| formula | symmetry | case | method | remark | result | measured |
|---|---|---|---|---|---|---|
| Ga2AlSb3 | I-4m2, no. 119 | -3% isotropic strain within the (001) plane | GW (G0W0 from PBE) | - | calculated minimum direct band gap 1.280 eV | - |
| rock salt ZrAs | - | - | PBEsol | - | unit-cell edge length a 5.406 Å; mass per unit volume 6.984 g cm⁻³; avg. NN distance rNN 2.703 Å | a = 5.434 Å (B1) |
| TiReS3Se | - | ultrathin sheet | PBE | - | avg. NN distance rNN 2.410 Å; z_max − z_min of the atomic positions 3.225 Å; unit-cell edge length a 3.232 Å; b lattice parameter 5.691 Å; ⟨dNN⟩ (Ti site, 6-fold coordination) 2.469 Å | - |
| rhombohedral BN | - | - | GLLB-SC | - | calculated VBM–CBM gap 6.9 eV | optical gap 5.95 eV (3-layer polytype, 8 K, micro-photoluminescence) |
| Pt4SiGe3 | Pm, no. 6 | (100)-plane biaxial strain: +3%, cell clamped out of plane | PBEsol | - | density of states within about 0.2 eV of the Fermi energy 0.301 states/eV per atom; strain energy 29.39 meV per atom; half-trace of the in-plane stress tensor (compression negative) 9.187 GPa | - |
| ZrHf2TiSi4 | Pmm2, no. 25 | - | r2SCAN | doubtful: it includes the strain energy of another functional's geometry | formation energy from the elements -0.5 eV atom⁻¹ | - |
| rutile GeO2 | P42/mnm | +2.25% biaxial strain in the (001) plane, other dimensions held | GW (G0W0 from PBEsol) | - | calculated minimum direct band gap 2.559 eV | unstrained GeO2 (rutile, P42/mnm): optical gap 5.35 eV (direct-allowed transition) |
| CuSbF4 | Cmmm, no. 65 | - | LDA | - | cell volume per atom 14 Å³ per atom | - |
| Sn2GeSi | P2_1/m, no. 11 | - | LDA | - | formation energy from the elements 0.1 eV atom⁻¹ | - |
| Rh | Fm-3m | - | PBEsol | - | stiffness matrix element C44 207.4 GPa; νH 0.255; isotropic aggregate VP 6.437 km/s; vt (polycrystal) 3.694 km/s; elastic-constant Debye temperature TD 511.4 K | C44 184 GPa (fcc, 300 K), Poisson's ratio 0.26 (fcc, 298 K, annealed), longitudinal speed of sound 6190 m/s (fcc, 293 K), transverse speed of sound 3470 m/s, Debye temperature 480 K (fcc) |
| MnP-type PdSi | - | - | PBE | - | density of states within about 0.4 eV of the Fermi energy 0.263 states/eV per atom | - |
| BaSrTi2O6 | R3m, no. 160 | - | PET-OMat-S+D3(BJ) (machine-learned potential) | - | cell volume per atom 13 Å³ per atom | - |
| Li2Cu2SeTe | P4mm, no. 99 | - | PBEsol | - | conduction-band effective mass 0.24 m_e | - |
| K2PdF4 | P4/mmm, no. 123 | - | PET-MAD-S 1.6 (machine-learned potential) | - | bulk elastic modulus 25 GPa | - |
| Ga2B3N3As2 | Cm | at 6 GPa | PBE0@PBE | - | calculated minimum direct band gap 2.626 eV | - |
| PbCaFeTaO6 | F-43m, no. 216 | under 12 GPa | LDA+U | - | magnetic moment 0.5 μ_B/atom | - |
| La2Pt2GaAs | Imm2 | - | SevenNet-0 (machine-learned potential) | without LO-TO splitting | highest-frequency Γ mode without LO–TO splitting 194 1/cm | - |
| Hg5S2Se2Te | C222 | - | HSE06 | doubtful: it includes the strain energy of another functional's geometry | energy relative to the Imm2 ordering with 29% unlike pairs 0.514 meV per atom | - |
| Ba3V2O7 | I4/mmm, no. 139 | - | PBE+U | - | maximum local spin moment 0.990 μB | - |
| NaVSeS | P-6m2, no. 187 | - | PBE | doubtful: it includes the strain energy of another functional's geometry | formation energy from the elements -0.9 eV atom⁻¹ | - |
| SrPbSn2Se6 | P4/mmm, no. 123 | lattice parameters set to BaPbSn2Se6 values | PBE | - | density of states within about 0.2 eV of the Fermi energy 0.436 states/eV per atom | - |
| As2Sb2SeTe5 | Pm, no. 6 | +0.5% isotropic strain within the (001) plane | GW (G0W0 from PBE) | doubtful: the k-points may have missed a band edge, or a crossing of bands | calculated minimum direct band gap 0.289 eV | - |
| Al3Ti2 | R-3m | - | r2SCAN | - | formation energy from the elements -0.1 eV atom⁻¹ | - |
| SrTiO3 | P4mm, no. 99 | under 5 GPa | LAK | - | cell volume per atom 12 Å³ per atom | SrTiO3 (Pm-3m) at ambient pressure: volume 11.91 Å³/atom (diffraction) |
| TiO2 | P3_221, no. 154 | - | rSCAN | - | calculated VBM–CBM gap 3.8 eV | TiO2 (phase not stated): band gap 3.0 eV (298 K) |
| Ir2NiCuAl4 | Cmmm, no. 65 | - | r2SCAN | doubtful: it includes the strain energy of another functional's geometry | formation energy from the elements -0.8 eV atom⁻¹ | - |
| CaReSbBi | I4/mmm, no. 139 | - | MACE-MPA-0 (machine-learned potential) | - | cell volume per atom 25 Å³ per atom | - |
| TiSiO4 | Cmmm, no. 65 | (001)-plane biaxial strain: +1%, cell clamped out of plane | PET-OMat-S (machine-learned potential) | - | lowest zone-center optical phonon frequency (negative if imaginary) 53.07 1/cm | - |
| TaNbN2 | P-6, no. 174 | - | r2SCAN | - | density of states within about 0.4 eV of the Fermi energy 0.109 states/eV per atom | - |
| CaZrP2 | R-3m, no. 166 | - | BLYP | without LO-TO splitting | highest-frequency Γ mode without LO–TO splitting 316 1/cm | - |
| CsMn3As5O19 | Cm, no. 8 | - | r2SCAN | - | magnetic moment 0.3 μ_B/atom | - |
| MnCoNi2 | Pmmm, no. 47 | (001)-plane biaxial strain: -2.4%, cell clamped out of plane | PW91 | not the ground state | calculated VBM–CBM gap 0.0 eV | - |